Simulation summary

Crystal, Symmetry, Case, Method, Volume [Å³/atom], observed
HfSnS₃, #62, -, DFT (r2SCAN), 24.7, volume = 23.42 Å³/atom (diffraction)
Li2CaMg2HfN4, P-3m1, -, r2SCAN+rVV10, 11.3, -
Gd₆CmO₁₂, #148, -, DFT (r2SCAN), 14.6, -
Pt9Te7, R3m, -, r2SCAN+rVV10, 21.4, -
BaSr2RhBO2N, P4/nmm, -, r2SCAN+rVV10, 16.6, -
MnCo₁₀Al₉, #11, -, DFT (r2SCAN), 11.4, -
NaCaSnON, P63mc, -, r2SCAN+rVV10, 16.1, -
RbSc₁₅O₄, #187, -, DFT (r2SCAN), 20.7, -
TlRh₃O₆, #63, -, DFT (r2SCAN), 15.4, -
MoSn₂, #180, -, DFT (r2SCAN), 20.8, -
MgVO₃, #2, spin polarization neglected, DFT (r2SCAN), 9.8, MgVO3 (Cmmm): volume = 13.88 Å³/atom (diffraction)
PdTi₉O₂₀, #82, -, r2SCAN+U, 11.5, -